| Formula | Space group | Case | Functional | Volume [Å³/atom] | measured |
|---|---|---|---|---|---|
| FeNiGa | P-3m1 | - | DFT-r2SCAN | 11.9 | - |
| KSc<sub>8</sub>B<sub>12</sub> | Pmma | - | DFT-PBEsol | 14.2 | - |
| CuSn2As3 | I-4m2 | - | r2SCAN+rVV10 | 25.5 | - |
| V4Mn3Al | Im-3m | - | DFT-r2SCAN | 13.8 | - |
| copper(II) bisulfate (Cu(HSO<sub>4</sub>)<sub>2</sub>) | P2<sub>1</sub>/c | - | r2SCAN+U+rVV10 | 10.8 | - |
| CsSi<sub>25</sub>As<sub>3</sub> | P3m1 | - | DFT-r2SCAN | 21.2 | - |
| Sr<sub>2</sub>Si<sub>3</sub>O<sub>8</sub> | P2<sub>1</sub>/c | - | DFT-r2SCAN | 14.1 | - |
| Fe<sub>3</sub>Se<sub>7</sub> | P2<sub>1</sub>/c | non-spin-polarized | r2SCAN+rVV10 | 17.2 | - |
| Sc3AsSe3 | Pm-3m | - | r2SCAN+rVV10 | 22.4 | - |
| tetragonal yttrium pyrogermanate | - | - | DFT-r2SCAN | 13.1 | volume 13.02 Å³/atom (diffraction) |
| TaMoO5 | C2/m | - | r2SCAN+U | 13.8 | - |
| BaSrCu<sub>2</sub>TeSeF<sub>2</sub> | P4/nmm | - | DFT-HSE06 | 20.9 | - |
| Rb<sub>3</sub>NbTeS<sub>3</sub> | F-43m | - | r2SCAN+rVV10 | 34.5 | - |
| Ca2Hg5Cd5O10(OH)2Cl2 | P21/m | - | HSE06+D3 | 15.9 | - |
| GaAlAs<sub>2</sub>O<sub>8</sub> | P-1 | - | r2SCAN+rVV10 | 9.0 | - |
| AlZrF<sub>7</sub> | P2<sub>1</sub>/c | - | DFT-r2SCAN | 11.6 | - |